| compound | symmetry | case | functional | result | lab value |
|---|---|---|---|---|---|
| C3H9ClSn | P21/m | at 4 GPa | HSE06+D3 | unit cell dimension a 5.766 Å; length of lattice vector b 7.309 Å; cell parameter along the c axis 6.100 Å; ρ 2.577 g/cc; ⟨dNN⟩ 1.252 Å; Sn-site bond length averaged over the 3 nearest neighbours 2.112 Å | - |
| silver aluminum telluride | I-42d | biaxially strained by -1.5% in the (100) plane | HSEsol | calculated bandgap energy 2.01 eV | unstrained AgAlTe2 (I-42d): band gap 2.27 eV |
| IrGa4Al | I4/mcm | - | DFT (PBEsol) | bulk modulus K 110 GPa | - |
| CuHfNiSn4Zr | Pmm2 | - | DFT (PBEsol) | mean atomic volume 19.2 Å3/atom | - |
| AlMo6Nb | P4/mmm | biaxially strained by +1.5% in the (001) plane | DFT (PBEsol) | near-Fermi-level density of states (DOS, window half-width ≈ 0.2 eV) 0.893 states/eV per atom; elastic strain energy 7.729 meV atom⁻¹; average of the two in-plane principal stresses (tension taken as positive) 5.347 GPa | - |
| DyNbO4 | C2/c | - | r2SCAN meta-GGA | magnetic moment 0.83 μB/atom | - |
| CGe3Si2Zr2 | Cmm2 | - | HSE06 hybrid DFT | calculated bandgap energy 0.00 eV | - |
| CuPt2IrAl4 | Cmmm | - | WC | near-Fermi-level density of states (DOS, window half-width ≈ 0.2 eV) 0.367 states/eV per atom | - |
| Al3CoHf2 | P63/mmc | - | r2SCAN meta-GGA | elastic stiffness c13 67.04 GPa; elastic stiffness c33 279.3 GPa; elastic stiffness c44 112.0 GPa; highest spin moment of any atom 1.201 Bohr magnetons; Poisson's ratio (Voigt–Reuss–Hill average) 0.193; polycrystalline longitudinal sound velocity 5.715 km/s | - |
| NiO2Sb | C2221 | spin-unpolarized | HSE06 hybrid DFT | calculated bandgap energy 0.00 eV | - |
| 4H-tin disulfide | - | at 2 GPa | DD-RSH-CAM | calculated lowest direct band-gap energy E_dir 2.472 eV; median optical transition energy E_med 6.585 eV | SnS2 (P-3m1) at ambient pressure: smallest direct gap 2.88 eV (optical measurement) |
| Mg5Zr4 | I4/mmm | -1% biaxial strain in the (110) plane | WC | near-Fermi-level density of states (DOS, window half-width ≈ 0.2 eV) 0.729 states/eV per atom | - |
| Fe7Co2 | P-3m1 | +1% biaxial strain in the (0001) plane | PBEsol+DMFT | largest screened d-shell local moment in the paramagnetic phase 2.061 Bohr magnetons; largest instantaneous d-shell magnetic moment 2.481 Bohr magnetons | - |
| AuC2HgZr4 | P-6m2 | - | DFT (PBEsol) | mean atomic volume 17.0 Å3/atom | - |
| ordered CsMg0.5Zn0.5AgS2 | C222 | - | SevenNet-0+D3(BJ) (machine-learned potential) | mean atomic volume 25.9 Å3/atom | - |
| C2GaSnV4 | P-6m2 | - | HSE06 hybrid DFT | formation energy from the elements -0.51 eV per atom | - |
| rhombohedral aluminum carbide | - | +2.25% shear deformation between [0001] and [11-20] | r²SCAN+rVV10 | calculated lowest direct band-gap energy E_dir 2.330 eV | - |
| ordered Mg3PdAl0.5Ga0.5 | Pmm2 | uniaxial [010] strain of +1% | LAK | near-Fermi-level density of states (DOS, window half-width ≈ 0.2 eV) 0.331 states/eV per atom | - |
| NiPdSe4Sr2 | C2/m | - | GW (G0W0@r²SCAN) | calculated bandgap energy 0.41 eV | - |
| AuCuLa2Pt2Zn4 | P-4m2 | uniaxial [110] strain of +1.5% | r2SCAN meta-GGA | mean atomic volume 19.4 Å3/atom | - |
| K2NiF4-type FeO4Sr2 | - | FM configuration | WC | near-Fermi-level density of states (DOS, window half-width ≈ 0.4 eV) 0.376 states/eV per atom; spin polarization near EF -66.23 %; highest spin moment of any atom 2.515 Bohr magnetons | FeO4Sr2 (I4/mmm): ordered moment 2.65 μB (for Fe, 1.8 K, neutron powder diffraction) |
| MoTa7 | I4/mmm | - | r2SCAN meta-GGA | unit cell dimension a 4.648 Å; cell parameter along the c axis 13.14 Å; ρ 15.94 g/cc; ⟨dNN⟩ 2.830 Å | - |
| Au8Cd3 | C2/m | - | TM | near-Fermi-level density of states (DOS, window half-width ≈ 0.4 eV) 0.285 states/eV per atom | - |
| Ag2AuBi6Pd | P2 | - | r2SCAN meta-GGA | mean atomic volume 26.6 Å3/atom | - |